DFT results

MgCdTe$_2$ in R3m by DFT (PBEsol) → average volume per atom 33.8 A^3/atom
GaAlSb$_2$ in R3m by PET-OMAD-S (machine-learned potential) → average volume per atom 28.8 A^3/atom
Ge$_3$Si$_5$ in Cm, -1.5% uniaxial deformation along [100] by Tersoff (force field) → average volume per atom 20.8 A^3/atom
GaNO$_4$ in I$\bar{4}$ by DFT (PBEsol) → average volume per atom 11.1 A^3/atom
Pd3Nb2S8 in Pbam, -0.75% biaxial strain in the (001) plane by PET-OMat-S (machine-learned potential) → average volume per atom 21.3 A^3/atom
Hf$_3$Pd in P6$_3$/mmc, pressurized to 5 GPa by CHGNet 0.3.0 (machine-learned potential) → average volume per atom 19.6 A^3/atom
BaCu$_2$O$_2$ in I4$_1$/amd by LDA+U → average volume per atom 15.6 A^3/atom [observed: volume 16.48 Å³/atom (diffraction)]
BaIrAgIn$_2$ in I4mm, -0.5% uniaxial deformation along [110] by PET-MAD-S 1.6 (machine-learned potential) → average volume per atom 25.1 A^3/atom
Ba$_2$TiSnO$_6$ in Pmm2, under biaxial strain of -0.5% in the (010) plane by DFT (PBE) → average volume per atom 14.0 A^3/atom
TlGaSSe in P3m1 by PBE+D3(BJ) → average volume per atom 26.0 A^3/atom
InLi$_7$O$_4$ in C2/m by DFT (PBE) → average volume per atom 13.2 A^3/atom
Hg2AsBr in R3m by DFT (LDA) → average volume per atom 30.2 A^3/atom
MnPtNi$_6$ in Fm$\bar{3}$m, +0.75% uniaxial deformation along [001] by DFT (PBEsol) → average volume per atom 11.3 A^3/atom
GeSi$_3$ in P$\bar{4}$m2, under biaxial strain of -1.5% in the (100) plane by DFT (PBE) → average volume per atom 20.8 A^3/atom
Sc$_2$InAlN$_4$ in P2/m by DFT (LDA) → average volume per atom 10.7 A^3/atom
LiCu in Pm$\bar{3}$m by LAK → average volume per atom 13.0 A^3/atom
calcium titanate in R3m by PBEsol+U → average volume per atom 11.6 A^3/atom [observed: CaTiO3 (Pnma): volume 11.17 Å³/atom (298 K, diffraction)]
BN in P-6m2 by DFT (LDA) → average volume per atom 8.7 A^3/atom [observed: BN (F-43m): volume 5.91 Å³/atom (diffraction)]
ScAlN$_2$ in R$\bar{3}$m by PET-OMat-S+D3(BJ) (machine-learned potential) → average volume per atom 9.7 A^3/atom
wurtzite indium antimonide in P6$_3$mc, under biaxial strain of -1% in the (11$\bar{2}$0) plane by MACE-MPA-0 (machine-learned potential) → average volume per atom 35.7 A^3/atom [observed: unstrained InSb (F-43m): volume 33.98 Å³/atom (diffraction)]
Hf$_3$Si$_3$N$_8$ in R3 by PET-MAD-S 1.6+D3(BJ) (machine-learned potential) → average volume per atom 11.4 A^3/atom
NiAgGa$_2$ in Amm2 by MACE-MPA-0 (machine-learned potential) → average volume per atom 17.1 A^3/atom
Hf$_2$ZrWC$_4$ in C2/m by DFT (PBE) → average volume per atom 12.0 A^3/atom
SnGe$_2$Si$_2$ in R3m by DFT (r2SCAN) → average volume per atom 24.0 A^3/atom